Simulation summary

revTPSS predicts that PbBi2Te2Se2 (P2/m) has a hole mass (harmonic mean over directions) of 0.225 m_e.
SOGGA predicts that Cd5 S2 Te4 Zn1 (P3m1, No. 156) has an elastic constant C33 of 82.30 GPa, an elastic constant C44 of 12.57 GPa, a Poisson's ratio (Hill average) of 0.356, a longitudinal speed of sound in a polycrystal of 3.500 km/s, a transverse speed of sound in a polycrystal of 1.654 km/s and an elastic Debye temperature of 179.4 K.
DFT (PBEsol) gives molybdic oxide (P6/mmm, No. 191) a volume of 10.5 Å³/atom. In experiments on MoO3 (Pnma), the volume is 12.69 Å³/atom (diffraction).
N12 predicts that NiAs-type titanium(II) telluride (P63/mmc, No. 194) (at a pressure of 4.5 GPa) has a theoretical band gap of 0.00 eV.
HSE06 hybrid DFT gives In1 Sc2 Se1 (R3m, No. 160) a density of states within about 0.2 eV of the Fermi level of 0.457 states/eV per atom and a mean Fermi velocity of 4.509 10⁵ m/s.
vdW-DF gives Co1 Hf1 Ni1 Si3 (R3m, No. 160) (+0.5% (0001) biaxial strain) a theoretical band gap of 0.00 eV.
DFT-LDA gives Ni7PtSn8 (P-3m1) (remark: doubtful: it includes the strain energy of another functional's geometry) an energy of formation of -0.36 eV/atom.
OFR2 gives Al1 Pd7 (I4/mmm, No. 139) (remark: doubtful: it includes the strain energy of another functional's geometry) an energy of formation of -0.32 eV/atom.